DFT results

AK13 run on MgHfO3 (magnesium hafnate) (R-3, #148), neutral hafnium-on-magnesium antisite (Hf_Mg), supercell size: 40 atoms finished: calculated widest gap near the Fermi level = 4.908 eV, calculated gap between filled and empty levels = 0.747 eV
TM run on Al2B2P3Sb (R3m, #160), neutral phosphorus vacancy (V_P) (site 3 of 3), supercell size: 32 atoms (remark: doubtful) finished: calculated widest gap near the Fermi level = 0.221 eV
r²SCAN run on Ba2BiNbO6 (I4/m, #87) finished: calculated widest gap near the Fermi level = 2.543 eV, calculated gap between filled and empty levels = 2.543 eV [experiment: Ba2BiNbO6 (double perovskite, R-3): band gap = 2.8 eV (film, 300 K, UV-vis-NIR absorption)]
DD-RSH-CAM run on ordered Sc0.625In0.375N (Fmm2, #42) finished: calculated widest gap near the Fermi level = 2.809 eV, calculated gap between filled and empty levels = 2.809 eV
GGA-PBEsol run on BiNbO4 (bismuth orthoniobate) (P-1, #2), niobium-site molybdenum (Mo_Nb) (site 2 of 2), sublattice concentration 1/4 finished: calculated widest gap near the Fermi level = 1.817 eV, calculated gap between filled and empty levels = 0.000 eV [experiment: undoped BiNbO4 (P-1): band gap = 3.36 eV (powder, diffuse reflectance)]
rVV10 run on CuAlSeTe (Cc, #9), tellurium-site sulfur (S_Te), sublattice concentration 1/10 finished: calculated widest gap near the Fermi level = 0.928 eV, calculated gap between filled and empty levels = 0.928 eV
optB88-vdW run on Ag2CdSiS2Se2 (C2) finished: calculated widest gap near the Fermi level = 0.604 eV, calculated gap between filled and empty levels = 0.604 eV
WC run on ordered BeSe0.5Te0.5 (P-4m2, #115), neutral oxygen interstitial (O_i), supercell size: 32 atoms finished: calculated widest gap near the Fermi level = 1.567 eV, calculated gap between filled and empty levels = 1.567 eV
DD-r²SCANH run on CdZn3STe3 (Pm, #6) finished: calculated widest gap near the Fermi level = 2.024 eV, calculated gap between filled and empty levels = 2.024 eV
GW (G0W0@PBE) run on K2TeBr6 (potassium hexabromotellurate(IV)) (P2_1/c, #14), bromine-site chlorine (Cl_Br) (site 1 of 3), doped with 4.17% chlorine finished: calculated widest gap near the Fermi level = 3.920 eV, calculated gap between filled and empty levels = 3.920 eV [experiment: undoped K2TeBr6 (P21/c): optical gap = 2.17 eV (optical)]
HSE run on MgCd5HgTe7 (P1, #1), tellurium-site bismuth (Bi_Te) (site 5 of 7), sublattice concentration 1/14 finished: calculated widest gap near the Fermi level = 0.907 eV, calculated gap between filled and empty levels = 0.000 eV
HSE run on CaCu2O4 (Pmna), S substituting for O (site 1 of 2), 12.5% S finished: calculated widest gap near the Fermi level = 2.168 eV, calculated gap between filled and empty levels = 2.168 eV
HSE run on Na2ZnSnTe4 (I-4, #82) finished: calculated widest gap near the Fermi level = 2.023 eV, calculated gap between filled and empty levels = 2.023 eV
revPBE0 run on NaMgSb (P4/nmm, #129) finished: calculated widest gap near the Fermi level = 2.314 eV, calculated gap between filled and empty levels = 2.314 eV
HSE06+D3(BJ) run on CdHg5S6 (P1, #1), neutral mercury-on-sulfur antisite (Hg_S) (next to 2 Hg), supercell size: 24 atoms finished: calculated widest gap near the Fermi level = 0.891 eV, calculated gap between filled and empty levels = 0.891 eV
HSE run on InAl4P4As (Imm2), neutral In-on-Al antisite (site 3 of 4), 30-atom cell finished: calculated widest gap near the Fermi level = 2.005 eV, calculated gap between filled and empty levels = 2.005 eV